DFT results

Zr3Te [No. 221] (at the lattice parameters of Ti3Te) was studied in MS0 (remark: doubtful), where its Fermi-surface average of vF equals 4.399 10⁵ m/s. Within WC, Ca2LaSc [No. 99] (remark: doubtful) is found to have a Fermi-surface average of vF of 1.542 10⁵ m/s. Within rSCAN, CaLaNi [No. 107] (remark: doubtful) is found to have a Fermi-surface average of vF of 2.902 10⁵ m/s. ScZrRuZn [No. 216] was studied in revTPSS (remark: doubtful), where its Fermi-surface average of vF equals 3.531 10⁵ m/s. Within r²SCAN, B19 TiAu [Pmma] is found to have a Fermi-surface average of vF of 3.648 10⁵ m/s, a near-EF spin polarization of 11.88 % and a largest on-site spin moment of 0.991 Bohr magnetons. As measured, it has an ordered moment of 0.15 μB (orthorhombic Pmma, for Ti, neutron diffraction). Within r²SCAN, SnTe [No. 131] (remark: doubtful) is found to have a Fermi-surface average of vF of 5.934 10⁵ m/s. hcp Al [P63/mmc] (+0.8% uniaxial strain along [0001]) was studied in GW (G0W0 from PBEsol), where its Fermi-surface average of vF equals 14.73 10⁵ m/s. Within WC, Ba3La [No. 123] is found to have a Fermi-surface average of vF of 3.271 10⁵ m/s and an elastic tensor component C13 of 10.90 GPa. BaAgC2 [No. 123] was studied in LDA (remark: doubtful), where its Fermi-surface average of vF equals 2.386 10⁵ m/s. Within HSE, L1₂-ordered Pd3Ag ((001) in-plane biaxial strain of -2.25%) (remark: doubtful) is found to have a Fermi-surface average of vF of 3.954 10⁵ m/s and a ΔE vs. the undeformed cell of 6.438 meV/atom. Within GGA-PBEsol, Al3Ge [No. 221] (remark: doubtful) is found to have a Fermi-surface average of vF of 9.878 10⁵ m/s. Within GGA-PBEsol, Hf2VAu [No. 123] is found to have a Fermi-surface average of vF of 3.230 10⁵ m/s, a GH of 35.50 GPa, a VRH Young's modulus of 98.67 GPa, an elastic tensor component C11 of 175.2 GPa, an elastic tensor component C12 of 146.4 GPa and an elastic tensor component C13 of 137.2 GPa. Li2In [No. 139] (at the lattice parameters of Mg2In) was studied in optB88-vdW (remark: doubtful), where its Fermi-surface average of vF equals 9.073 10⁵ m/s. Within GGA-PBEsol, SrCaAg2 [P4/mmm] (remark: doubtful: the k-mesh, or the interpolation on it, may be too coarse) is found to have a Fermi-surface average of vF of 5.135 10⁵ m/s. Y2PtIn [No. 123] was studied in GGA-PBEsol (remark: doubtful), where its Fermi-surface average of vF equals 3.825 10⁵ m/s. Sc2NiPd [No. 123] was studied in WC, where its Fermi-surface average of vF equals 5.617 10⁵ m/s. PtAg3 [No. 221] (uniaxial strain ε = +3% along [111]) was studied in r2SCAN+SOC (remark: doubtful), where its Fermi-surface average of vF equals 9.143 10⁵ m/s. WMoPt2 [P4/mmm] (on the lattice of WMoRh2) was studied in SOGGA (remark: doubtful), where its Fermi-surface average of vF equals 3.753 10⁵ m/s. TiZrZn2 [No. 225] was studied in SOGGA (remark: doubtful), where its Fermi-surface average of vF equals 2.849 10⁵ m/s. Within LDA, AuPbAs [No. 156] (remark: doubtful) is found to have a Fermi-surface average of vF of 9.385 10⁵ m/s. PtSb2 [No. 225] was studied in optB86b-vdW (remark: doubtful), where its Fermi-surface average of vF equals 6.690 10⁵ m/s. BiSbAs2 [No. 160] (uniaxial strain ε = -0.5% along [1-100]) was studied in rVV10 (remark: doubtful), where its Fermi-surface average of vF equals 4.942 10⁵ m/s. Within SG4, Ir3In [No. 221] (remark: doubtful) is found to have a Fermi-surface average of vF of 3.274 10⁵ m/s. MgSc2In [No. 47] was studied in HSE (remark: doubtful), where its Fermi-surface average of vF equals 4.002 10⁵ m/s.